According to DFT-HSE06, Al3As2InSb2 in R3m, #160 has a lattice parameter along the a axis of 4.266 angstrom, a c-axis lattice parameter of 41.82 angstrom, a ρ of 4.452 g/cm^3, an average nearest-neighbor distance of 2.571 angstrom and a shortest interatomic distance d_min of 2.453 angstrom.
At the DFT-r2SCAN level, CsNa2RbSe2 in P4mm, #99 shows a lattice parameter along the a axis of 4.935 angstrom and a c-axis lattice parameter of 8.008 angstrom.
According to DFT-r2SCAN, MgSe2Zn in P1, #1 has a lattice parameter along the a axis of 4.099 angstrom, a lattice parameter b of 6.684 angstrom and a c-axis lattice parameter of 10.92 angstrom.
According to DFT-r2SCAN, the O_N defect (next to 1 Si) in Ge4HfN8Si in R3m, #160 (1/32 substitution) has a lattice parameter along the a axis of 5.903 angstrom, a c-axis lattice parameter of 14.43 angstrom, an average distance from the dopant atom to the nearest neighboring atom of 1.643 angstrom and an atomic volume change ΔΩ/Ω0 of 0.757 %.
At the DFT-r2SCAN level, Li substituting for Sn in D019 Ti3Sn in P63/mmc (1 in 6) shows a lattice parameter along the a axis of 5.871 angstrom, a c-axis lattice parameter of 4.738 angstrom, an average distance from the dopant site to its 12 nearest neighbors of 2.910 angstrom and an atomic volume change ΔΩ/Ω0 of -0.841 %.
At the DFT-r2SCAN level, AuFe4Ta in F-43m, #216 shows a lattice parameter along the a axis of 6.853 angstrom.
At the DFT-PBEsol level, the Te_I defect in BrCsIRb in P4/mmm, #123 (12.5% Te-doped) shows a lattice parameter along the a axis of 5.195 angstrom, a c-axis lattice parameter of 7.227 angstrom, an average distance from the dopant site to its 6 nearest neighbors of 3.660 angstrom and an atomic volume change ΔΩ/Ω0 of -0.170 %.
At the DFT-PBEsol level, the Zn_Pt defect in FeSi-type AlPt (1/16 substitution) shows a lattice parameter along the a axis of 4.875 angstrom, an average distance from the dopant site to its 7 nearest neighbors of 2.686 angstrom and an atomic volume change ΔΩ/Ω0 of 0.395 %.
At the DFT-PBEsol level, the Nb_Hf defect (site 1 of 2) in CaHf4S8 in R-3m, #166 (1/8 substitution) shows a lattice parameter along the a axis of 7.073 angstrom, a c-axis lattice parameter of 19.83 angstrom, an average distance from the dopant site to its 6 nearest neighbors of 2.494 angstrom and an atomic volume change ΔΩ/Ω0 of -1.296 %.
At the DFT-r2SCAN level, the Pd_Fe defect in R-phase bismuth ferrite (1/6 substitution) shows a lattice parameter along the a axis of 5.594 angstrom, a c-axis lattice parameter of 13.91 angstrom, an average distance from the dopant site to its 6 nearest neighbors of 2.092 angstrom and an atomic volume change ΔΩ/Ω0 of 0.945 %.
At the DFT-r2SCAN level, Sb substituting for Bi (site 1 of 2) in La8SnBi4Te3 in R-3m (1 in 8) shows a lattice parameter along the a axis of 9.328 angstrom, a c-axis lattice parameter of 22.80 angstrom, an average distance from the dopant site to its 6 nearest neighbors of 3.308 angstrom and an atomic volume change ΔΩ/Ω0 of -0.267 %.
At the DFT-PBEsol level, Co3Fe3Ni2Pt2 in Pm, #6 shows a lattice parameter along the a axis of 6.391 angstrom, a lattice parameter b of 2.725 angstrom and a c-axis lattice parameter of 6.764 angstrom.
At the DFT-r2SCAN level, MgMnVP2O8F2 in P-1 shows a lattice parameter along the a axis of 5.120 angstrom, a lattice parameter b of 5.389 angstrom and a c-axis lattice parameter of 7.220 angstrom.
At the DFT-HSE06 level, a free-standing 2D crystal of BrClO2Sc2 shows a lattice parameter along the a axis of 3.509 angstrom, a lattice parameter b of 3.950 angstrom and a geometric thickness (center to center of the outermost atoms) of 5.648 angstrom.
According to DFT-r2SCAN, Hf substituting for Mo in MgMoN2 in P63/mmc (12.5% Hf) has a lattice parameter along the a axis of 2.942 angstrom, a c-axis lattice parameter of 10.50 angstrom, an average distance from the dopant site to its 6 nearest neighbors of 2.170 angstrom and an atomic volume change ΔΩ/Ω0 of 1.982 %.
According to DFT-r2SCAN, the Ir_Ru defect in Rh2RuTa in P4/mmm, #123 (1/8 substitution) has a lattice parameter along the a axis of 3.849 angstrom, a c-axis lattice parameter of 3.901 angstrom, an average distance from the dopant site to its 12 nearest neighbors of 2.740 angstrom and an atomic volume change ΔΩ/Ω0 of 0.097 %.
According to DFT-r2SCAN, Na substituting for Ta in TaPd2 in Immm (1 in 9) has a lattice parameter along the a axis of 2.933 angstrom, a lattice parameter b of 3.763 angstrom, a c-axis lattice parameter of 8.495 angstrom, an average distance from the dopant site to its 12 nearest neighbors of 2.826 angstrom and an atomic volume change ΔΩ/Ω0 of 0.597 %.
At the DFT-r2SCAN level, Ca3S8Sc3Zn in R-3m, #166 shows a lattice parameter along the a axis of 7.531 angstrom and a c-axis lattice parameter of 19.18 angstrom.
According to DFT-r2SCAN, Ta substituting for Hf in Hf2Pd9Sn in P4/mmm (1 in 4) has a lattice parameter along the a axis of 3.977 angstrom, a c-axis lattice parameter of 11.96 angstrom, an average distance from the dopant site to its 12 nearest neighbors of 2.777 angstrom and an atomic volume change ΔΩ/Ω0 of -0.549 %.
At the DFT-r2SCAN level, the W_Ta defect in Pd3Ta2 in I4/mmm, #139 (1/10 substitution) shows a lattice parameter along the a axis of 2.813 angstrom, a c-axis lattice parameter of 19.94 angstrom, an average distance from the dopant site to its 12 nearest neighbors of 2.785 angstrom and an atomic volume change ΔΩ/Ω0 of -0.521 %.
According to DFT-r2SCAN, As3BGaIn in Imm2, #44 has a lattice parameter along the a axis of 3.846 angstrom, a lattice parameter b of 3.847 angstrom and a c-axis lattice parameter of 17.19 angstrom.
At the DFT-r2SCAN level, CuMgRhSn in F-43m, #216 shows a lattice parameter along the a axis of 6.308 angstrom, a ρ of 8.190 g/cm^3, an average nearest-neighbor distance of 2.731 angstrom and a shortest interatomic distance d_min of 2.731 angstrom.
At the DFT-r2SCAN level, the Bi_Ge defect in GeSY in I4/mmm, #139 (1/10 substitution) shows a lattice parameter along the a axis of 3.807 angstrom, a c-axis lattice parameter of 17.68 angstrom, an average distance from the dopant site to its 4 nearest neighbors of 2.878 angstrom and an atomic volume change ΔΩ/Ω0 of 1.836 %.
At the DFT-HSE06 level, InAlSb2 in P-4m2 shows a lattice parameter along the a axis of 4.493 angstrom, a c-axis lattice parameter of 12.71 angstrom, a ρ of 4.987 g/cm^3, an average nearest-neighbor distance of 2.735 angstrom and a shortest interatomic distance d_min of 2.691 angstrom.
According to r2SCAN+rVV10, Pb5S2I6 in C2/m has a lattice parameter along the a axis of 14.40 angstrom, a lattice parameter b of 4.450 angstrom, a c-axis lattice parameter of 14.64 angstrom, a ρ of 6.652 g/cm^3, an average nearest-neighbor distance of 3.003 angstrom and a ∠(a, c) of the conventional cell of 98.05 °. Measurements on Pb5S2I6 (C2/m) find a = 14.338, b = 4.437, c = 14.552 Å (single crystal, single-crystal X-ray diffraction, on the paper's own axes) and a density of 6.79 g/cm³ (monoclinic, calculated from X-ray cell).
According to DFT-r2SCAN, AlGePt4Sc2 in Amm2, #38 has a lattice parameter along the a axis of 7.172 angstrom, a lattice parameter b of 3.528 angstrom, a c-axis lattice parameter of 10.44 angstrom, a ρ of 12.20 g/cm^3, an average nearest-neighbor distance of 2.615 angstrom and a shortest interatomic distance d_min of 2.523 angstrom.
At the DFT-r2SCAN level, Cu substituting for Cd (site 6 of 7) in Cd7S2Te5 in R3m (1 in 21) shows a lattice parameter along the a axis of 4.463 angstrom, a c-axis lattice parameter of 77.15 angstrom, an average distance from the dopant site to its 4 nearest neighbors of 2.513 angstrom and an atomic volume change ΔΩ/Ω0 of -1.796 %.
According to DFT-r2SCAN, the F_N defect in InNZr2 in P63/mmc, #194 (1/8 substitution) has a lattice parameter along the a axis of 3.290 angstrom, a c-axis lattice parameter of 15.03 angstrom, an average distance from the dopant site to its 6 nearest neighbors of 2.432 angstrom and an atomic volume change ΔΩ/Ω0 of 0.759 %.
At the DFT-r2SCAN level, the Si_Ge defect in GeHf3O8 in I-42m, #121 (1/4 substitution) shows a lattice parameter along the a axis of 4.972 angstrom, a c-axis lattice parameter of 10.43 angstrom, an average distance from the dopant site to its 4 nearest neighbors of 1.668 angstrom and an atomic volume change ΔΩ/Ω0 of -0.560 %.
According to DFT-r2SCAN, the Zn_Fe defect in γ-iron (1/27 substitution) has a lattice parameter along the a axis of 3.653 angstrom, an average distance from the dopant site to its 12 nearest neighbors of 2.571 angstrom and an atomic volume change ΔΩ/Ω0 of -0.002 %.
According to DFT-r2SCAN, InNi6Ta in P4/mmm, #123 has a lattice parameter along the a axis of 3.661 angstrom and a c-axis lattice parameter of 7.318 angstrom.
At the DFT-HSE06 level, Y2ScN3 in P-3m1 shows a lattice parameter along the a axis of 3.364 angstrom, a c-axis lattice parameter of 8.235 angstrom, a ρ of 5.450 g/cm^3, an average nearest-neighbor distance of 2.364 angstrom and a shortest interatomic distance d_min of 2.321 angstrom.